Computed values

Q: What does GW (G0W0@PBE) give for HfSSe in P3m1, trigonal?
A: The calculated band gap is 1.36 eV.

When unstrained AgCl (face-centred cubic, Fm-3m) is measured, the band gap is 3.3 eV.
Q: What does PBE0@PBE give for chlorargyrite (AgCl) (ε = +3% along [001], all other strain components zero)?
A: The calculated band gap is 3.04 eV.

In experiments on ZnS (phase not stated), the band gap is 3.54 eV (298 K).
Q: What does HSE06@PBE give for 10H-ZnS in P63mc (started as P63mc)?
A: The calculated band gap is 3.34 eV.

Task: estimate the r²SCAN result for RhCo4Ag in P-6, hexagonal (under biaxial strain of +4.5% in the (10-10) plane).
Answer: calculated band gap 0.00 eV

Q: What does PBE give for W3Ag in R-3m?
A: The calculated band gap is 0.00 eV.

Q: What does AM05 give for KSrNbBiO6 in F-43m, cubic?
A: The calculated band gap is 0.00 eV.

Measurements on La2O3 (P-3m1) find a band gap of 5.7 eV.
Task: estimate the LDA result for hexagonal La2O3 in P-3m1.
Answer: calculated band gap 3.71 eV

Q: What does HSEsol give for BaPbTiSnO6 in F-43m, cubic?
A: The calculated band gap is 4.25 eV.

Task: estimate the HSE06 result for KNbCl6 in F-43m, cubic (under biaxial strain of +2.4% in the (001) plane).
Answer: calculated band gap 3.02 eV

Experiment gives BaSi2 (phase not stated) at ambient pressure a band gap of 1.3 eV (indirect, approximate).
Task: estimate the PW91+SOC result for BaSi2 in P6/mmm (at 0.5 GPa).
Answer: calculated band gap 0.00 eV

Task: estimate the rVV10 result for ordered W0.5Mo0.5O3 in Pm, monoclinic (under biaxial strain of +3% in the (001) plane).
Answer: calculated band gap 1.85 eV

Task: estimate the HSE06@PBE result for ordered Mg0.75Zn0.25O in Imm2, orthorhombic (uniaxially strained by +1% along [100]).
Answer: calculated band gap 4.09 eV

Experiment gives unstrained W0.5Mo0.5S2 (alloy, P63/mmc) a band gap of 1.4 eV (photoluminescence at ambient conditions).
Q: What does LDA give for ordered W0.5Mo0.5S2 in P-6m2, hexagonal (uniaxially strained by +1% along [1-100])?
A: The calculated band gap is 0.72 eV.

Task: estimate the LDA result for ordered CdS0.5Te0.5 in P3m1, trigonal ((0001) plane strained biaxially by +4.5%, remaining dimensions unchanged).
Answer: calculated band gap 0.00 eV

Task: estimate the HSE06 result for Li2BiSbTe4 in Pmma, orthorhombic (remark: doubtful: the step to a band edge, which was taken from another method's bands, may not hold here).
Answer: calculated band gap 0.15 eV

Q: What does B3LYP give for ordered GeSe0.5Te0.5 in R-3m, rhombohedral?
A: The calculated band gap is 1.13 eV.

Task: estimate the PBEsol result for BaSrFeBiO6 in F-43m, cubic ((001) plane strained biaxially by +3.6%, remaining dimensions unchanged) (remark: not the ground state).
Answer: calculated band gap 0.00 eV

Q: What does PBE give for WMoSe2Te2 in P-6m2 (+2.4% biaxial strain in the (0001) plane)?
A: The calculated band gap is 0.38 eV.

Q: What does HSE06@PBE give for GeBi2Sb2Te7 in P-3m1 (+3% uniaxial strain along [11-20]) (remark: doubtful: the step to a band edge, which was taken from another method's bands, may not hold here)?
A: The calculated band gap is 0.28 eV.

Experimentally, unstrained Au (Fm-3m) has a band gap of 0 eV (a metal, no gap).
Task: estimate the PBEsol result for Au in Fm-3m (-2.25% biaxial strain in the (001) plane, other dimensions held).
Answer: calculated band gap 0.00 eV

Q: What does HSE06@PBE give for ordered Ge1.5Si1.5N4 in C2, monoclinic (uniaxially strained by -1.2% along [001])?
A: The calculated band gap is 4.68 eV.

Task: estimate the GW (G0W0@PBE) result for LuAlN2 in P4/mmm, tetragonal (remark: doubtful).
Answer: calculated band gap 0.00 eV

Q: What does PW91 give for GaAl2 in P-3m1?
A: The calculated band gap is 0.00 eV.

Task: estimate the PBEsol result for NbVN2 in P-6 (+3% biaxial strain in the (0001) plane, other dimensions held).
Answer: calculated band gap 0.00 eV